Calculated properties

We ran DFT-HSE06 on Tl3GdI6 (P21/c) and found that its calculated E_gap is 3.7 eV. When BaVTeO6 (P-31c) is calculated with DFT-HSE06, the calculated E_gap is 3.2 eV. We ran DFT-r2SCAN on Gd6WO12 (R-3) and found that its calculated E_gap is 3.3 eV. We ran DFT-HSE06 on Y24Al7ReO48 (P1) and found that its calculated E_gap is 2.4 eV. When Li4Mn3Cl10 (C2/m) is calculated with r²SCAN+U+rVV10, the calculated E_gap is 3.9 eV. We ran r²SCANh on Ga8Al8SbAs8P7 (P1) and found that its calculated E_gap is 2.1 eV. We ran DFT-HSE06 on ZrSnO4 (Cmmm) and found that its calculated E_gap is 4.0 eV. We ran DFT-HSE06 on MgZn4O5 (P3m1) and found that its calculated E_gap is 2.8 eV. Measurements on Mg0.2Zn0.8O (wurtzite, P63mc) find a band gap of 3.58 eV (film, 300 K, UV-Vis transmittance and reflectance). When Y2O2Se (P-3m1) is calculated with DFT-HSE06, the calculated E_gap is 3.1 eV. When K2Sn(OH)6 (R-3) is calculated with DFT-HSE06, the calculated E_gap is 5.7 eV. When barite-type BaSeO4 is calculated with DFT-r2SCAN, the calculated E_gap is 4.9 eV. When orthorhombic LaInO3 (Pnma) is calculated with DD-r²SCANH with spin-orbit coupling, the calculated E_gap is 5.2 eV. We ran DFT-r2SCAN on Nb2ReOs (Fm-3m) and found that its calculated E_gap is 0.0 eV. We ran DD-r²SCANH with spin-orbit coupling on K2SnSe3 (P-1) and found that its calculated E_gap is 3.4 eV. We ran DFT-HSE06 on LaAsS (Pnma) and found that its calculated E_gap is 0.6 eV. We ran DFT-HSE06 on CdZn3Se4 (P-43m) and found that its calculated E_gap is 2.0 eV. In the lab, CdZn3Se4 (alloy, F-43m) shows a band gap of 2.46 eV (film, 15 K, photoluminescence). We ran DFT-HSE06 on AgMo7Se16 (Cm) and found that its calculated E_gap is 0.6 eV. We ran DFT-HSE06 on Sc2S3-type Lu2Se3 and found that its calculated E_gap is 2.1 eV. When RuTeSe (P213) is calculated with DFT-HSE06, the calculated E_gap is 1.1 eV. When Sm3WO6(BO3) (P63) is calculated with DFT-HSE06 (remark: 4f levels left out), the calculated E_gap is 4.9 eV. We ran DFT-HSE06 on BaLa2PtO5 (P4/mbm) and found that its calculated E_gap is 3.7 eV. When CaBe2N2 (I4/mcm) is calculated with DD-RSH-CAM, the calculated E_gap is 4.5 eV. We ran DFT-HSE06 on SrAg2SiS4 (I222) and found that its calculated E_gap is 1.7 eV. When SrAg2SiS4 (tetragonal Ag2BaGeS4 type, I-42m) is measured, the band gap is 2.08 eV (powder, diffuse reflectance). When Cs2LiRuI6 (P-3m1) is calculated with DFT-HSE06, the calculated E_gap is 1.8 eV. We ran HSE06+D3 on CsAlO2 (Fd-3m) and found that its calculated E_gap is 6.3 eV. We ran DFT-HSE06 on CaSbF5 (Cc) and found that its calculated E_gap is 6.0 eV. When SnWO4 (Pnna) is calculated with r²SCAN+rVV10, the calculated E_gap is 1.3 eV. Measurements on it find a band gap of 1.7 eV (α, orthorhombic). When K3BN2 (P21/c) is calculated with DFT-HSE06, the calculated E_gap is 2.8 eV. We ran DFT-r2SCAN on Ti2Mo2C3 (C2/m) and found that its calculated E_gap is 0.0 eV. When orthorhombic Ca2Si (Pnma) is calculated with DFT-HSE06, the calculated E_gap is 0.7 eV. Experiment gives Ca2Si (Pnma) a band gap of 0.9 eV (298 K, from conductivity slope or optical absorption edge, not stated which). When In5As3Se3 (Cm) is calculated with r²SCANh, the calculated E_gap is 1.2 eV. When CaTi3Bi4 (Fmmm) is calculated with DFT-r2SCAN, the calculated E_gap is 0.0 eV.